DFT results

compound; space group; system; method; average volume per atom [Å³/atom]; experiment
Rb2Cu2TiS4 (rubidium copper titanium sulfide); P42/mcm; -; DFT-r2SCAN; 23.1; volume = 22.95 Å³/atom (153 K, diffraction)
pyrite-type manganese diselenide; -; -; DFT-r2SCAN; 21.9; volume = 22.02 Å³/atom (diffraction)
BiNiReO6 (bismuth nickel rhenium oxide); Pna21; -; r2SCAN+U; 12.1; -
wurtzite-stannite Cu2CdSiS4; -; -; DFT-PBE; 19.6; volume = 19.24 Å³/atom (diffraction)
LiGe2VO6; P21/c; -; r2SCAN+U; 11.1; volume = 11.04 Å³/atom (diffraction)
A15 V3Ir; -; -; DFT-r2SCAN; 13.4; volume = 13.70 Å³/atom (diffraction)
Mo5P4 (molybdenum phosphide); I4/m; -; DFT-PBE; 15.8; -
TlOs2O4(PO4); P1; -; DFT-r2SCAN; 13.6; -
CaBr2F8; P4/mcc; -; BEEF-vdW; 18.6; -
CoRuP (cobalt ruthenium phosphide); P4/nmm; -; r2SCAN+rVV10; 11.7; -
intermetallic Th6PaRu3; P63mc; -; DFT (LDA); 24.7; -
intermetallic HfMnFeAl; F-43m; -; DFT-r2SCAN; 14.9; -
Li3Cr2O5 (lithium chromium oxide); P-1; -; r2SCAN+U; 8.4; -
intermetallic Pd7Ga; P-6m2; -; DFT-PBE; 15.2; -
Sr3HfNb2O9 (strontium hafnium niobium oxide); P-3m1; NM calculation; DFT-r2SCAN; 13.4; -
NaAu5In6; P6/mmm; -; DFT-r2SCAN; 22.9; -
intermetallic LaFeRh4; Cmmm; -; DFT-PBE; 17.2; -
La3BN2(CN2)3; P2/m; -; DFT-r2SCAN; 17.9; -
CaV4O9 (calcium vanadium oxide); P4/n; -; r2SCAN+U; 12.3; volume = 12.42 Å³/atom (diffraction)
antimony sulfide iodide (SbSI); Pnma; -; HSE06+D3; 27.8; volume = 29.49 Å³/atom (diffraction)
Pb2(SO4)F2; C2/c; -; DFT-PBE; 15.2; volume = 14.53 Å³/atom (diffraction)
Na6MgSeS3; Pmn21; -; DFT-r2SCAN; 23.9; -
defect stannite cadmium indium telluride; -; -; HSEsol; 34.4; CdIn2Te4 (I-4): volume = 34.10 Å³/atom (diffraction)
Ba2RhNbO6 (barium rhodium niobium oxide); Fm-3m; -; r2SCANh; 13.2; -